Compound & Symmetry & Theory & Remark & Result & measured \\
\hline
T2-MgAl2C2 & - & DFT-r2SCAN & - & average volume per atom 11 Å³/atom & volume 11.49 Å³/atom (298 K, diffraction) \\
CaAuBi & No. 216 & DFT-r2SCAN & - & calculated electronic band gap 0.0 eV & - \\
TaH & No. 129 & DFT-r2SCAN & - & average volume per atom 10 Å³/atom & - \\
Rb2P3 & No. 69 & r2SCAN+rVV10 & - & average volume per atom 31 Å³/atom & volume 31.77 Å³/atom (diffraction) \\
NbO2I & No. 40 & r2SCAN+rVV10 & without LO-TO splitting & highest phonon wavenumber at q = 0 (without LO–TO splitting) 766 cm^-1 & - \\
LaIrSi & I41md & DFT-PBE & - & average volume per atom 22 Å³/atom & LaIrSi (P213): volume 21.47 Å³/atom (diffraction) \\
defect chalcopyrite HgAl2Te4 & - & DD-r2SCANH with spin-orbit coupling & - & energy by which the lowest direct gap exceeds the band gap with the DD-r2SCANH functional 0.04 eV & - \\
K3Ta(O2)4 & No. 121 & DFT-HSE06 & - & calculated electronic band gap 5.5 eV & - \\
BiCu2I2 & No. 164 & r2SCAN+rVV10 & - & total magnetic moment per atom 0.0 μB per atom & - \\
KGeF5 & No. 19 & DFT-r2SCAN & - & formation energy -2.9 eV/atom & - \\
SrVSbO6 & No. 149 & DFT-r2SCAN & - & average volume per atom 14 Å³/atom & - \\
inverse perovskite Sc3AlN & - & PBEsol with the coupling to phonons & - & electronic heat capacity coefficient γel 6.35 mJ/(mol K²) & - \\